First-principles data

revPBE+D3 run on tetragonal CdP2 finished: calculated bandgap = 1.5 eV; vs experiment: band gap = 2.06 eV (single crystal, 300 K)
QSGW with the vertex run on NaInSe2 [R-3m], single point on the r2SCAN geometry finished: calculated bandgap = 2.4 eV
HISS run on rock-salt RbCl [Fm-3m], cell and ions relaxed in r2SCAN+rVV10 finished: calculated bandgap = 7.0 eV; vs experiment: band gap = 8.2 eV (rocksalt, 80 K, direct, Γ15(3/2)-Γ1 interband threshold, optical absorption)
DD-RSH-CAM with spin-orbit coupling run on calcite-type GaBO3, single point on the r2SCAN geometry finished: calculated bandgap = 8.0 eV
r2SCANh run on NbBr5 [P-1] finished: calculated bandgap = 2.5 eV; vs experiment: NbBr5 (phase not stated): band gap = 2.0 eV
HSE06, corrected for spin-orbit coupling run on Tl3AsSe3 [R3m] finished: calculated bandgap = 1.3 eV; vs experiment: band gap = 1.3 eV
HSE06 with spin-orbit coupling run on PdSe [P42/mbc], on the r2SCAN structure finished: calculated bandgap = 0.9 eV; vs experiment: PdSe (P42/m): band gap = 0.2 eV (thermal gap)
PBE0 run on langasite-type Ca3Ga3TaSi2O14 finished: calculated bandgap = 6.6 eV
evGW0 run on matlockite-type BiOI, cell and ions relaxed in r2SCAN+rVV10 finished: calculated bandgap = 2.9 eV; vs experiment: band gap = 1.89 eV
r2SCAN0 run on antifluorite Na2Se, cell and ions relaxed in r2SCAN+rVV10 finished: calculated bandgap = 4.0 eV
HSE06 run on rock-salt CaS finished: calculated bandgap = 3.4 eV; vs experiment: band gap = 4.4 eV
LC-ωPBE run on monoclinic Cu2GeS3, single point on the r2SCAN geometry finished: calculated bandgap = 5.9 eV; vs experiment: band gap = 1.59 eV (exciton photoluminescence)
revPBE+D3 run on In4(P2S6)3 [P21/c] finished: calculated bandgap = 1.7 eV
vdW-DF3-opt2 run on bixbyite In2O3 finished: calculated bandgap = 1.0 eV; vs experiment: optical gap = 3.7 eV (roughly, the onset of strong absorption, above a weak onset, at an unstated temperature)
G₀W₀@r2SCAN run on RbBa2P5O15 [Pc], on the r2SCAN structure finished: calculated bandgap = 8.8 eV
LC-ωPBE run on LiYF4 [I41/a], single point on the r2SCAN geometry finished: calculated bandgap = 16.0 eV; vs experiment: optical gap = 10.5 eV (host band transition energy)